Simulation summary

GeSn₂N₄ in #6, under 6 GPa pressure | PBE (remark: doubtful) | direction-averaged hole mass mh (harmonic mean) 1.861 m0
TaNbO₄ in #65, under 2 GPa pressure | PBE | mean atomic volume 12 A^3/atom
SiGe in P3m1 | PBE | cell parameter a 3.962 Å | unit cell dimension c 12.99 Å | calculated density 3.790 g/cc | average nearest-neighbor distance 2.410 Å | minimum Si–neighbor distance d_min 2.358 Å
cubic perovskite potassium niobium oxide, (001) biaxial strain, ε = -2% | CHGNet 0.3.0 (machine-learned potential) | mean atomic volume 13 A^3/atom; vs experimental value: unstrained KNbO3 (P4mm): volume 12.98 Å³/atom (diffraction)
VAlO3 in R32, +0.5% biaxial strain in the (0001) plane | PBEsol (remark: doubtful: the average over energy may be far from the value at the Fermi level itself, and can even change the other way) | DOS near EF (about ±0.2 eV) 0.493 states/eV per atom
V₃Nb₃S₈ in #6, (100) biaxial strain, ε = +1.2% | PBEsol | calculated band-gap energy 0.0 eV
TiNaNBr in #160 | revPBE | magnetic moment per atom 0.2 μB/atom
Y₄P₂Te₃ in #187 | MACE-MPA-0 (machine-learned potential) | mean atomic volume 31 A^3/atom
Sn4S5Se3 in Cm, -2.4% uniaxial strain along [010] | PBEsol | cell parameter a 12.91 Å | b lattice parameter 7.238 Å | unit cell dimension c 7.470 Å | calculated density 5.041 g/cc | average nearest-neighbor distance 2.596 Å | shortest bond length from Se to its first coordination sphere 2.673 Å
CuGaSiO4 in Cc, +1.5% biaxial strain in the (001) plane | PBE | d_max from Ga to its first coordination shell 2.033 Å | strain perpendicular to the (001) plane -0.922 %
Zn₂CdMgSe₄ in #6 | PBE | formation enthalpy -0.8 eV/atom
cesium tetrabromomercurate(II) in #4 | LDA | mean atomic volume 36 A^3/atom; vs experimental value: Cs2HgBr4 (Pnma): volume 40.61 Å³/atom (295 K, diffraction)